Crystal	Space group	Case	Theory	Result	measured
CsH4NiRb	No. 119	-	WC	calculated Eg 1.2 eV	-
Fe2Ir3	No. 12	spin-parallel state	HSEsol	calculated Eg 0.0 eV	-
CoNiPd2Sb8	No. 2	biaxially strained by +1.5% in the (001) plane	HSE06	mean atomic volume 22 Å3/atom	-
Hg3S4Te2Zn3	No. 156	-	MACE-MPA-0 (machine-learned potential)	arithmetic mean of the Voigt and Reuss shear moduli 9.70 GPa; Young's modulus (Voigt–Reuss–Hill average) 26.92 GPa; elastic stiffness constant C11 46.08 GPa; elastic stiffness constant C12 32.30 GPa; elastic stiffness constant C13 33.09 GPa; elastic stiffness constant C33 82.31 GPa	-
cubic CaSiO3 perovskite	Pm-3m	-	r2SCAN+D3(BJ)-ATM	mean atomic volume 9 Å3/atom	CaSiO3 (P-1): volume = 12.56 Å³/atom (diffraction)
AsPSnZn	No. 24	+3.6% strain along [100], no Poisson relaxation	evGW@r2SCAN	calculated Eg 0.9 eV	-
AgCr4O8Zn	No. 216	-	GGA-PBEsol	formation energy per atom -1.7 eV atom⁻¹	-
HfO6SnZr	No. 156	-	GGA-PBEsol	average electron effective mass 0.70 m_0	-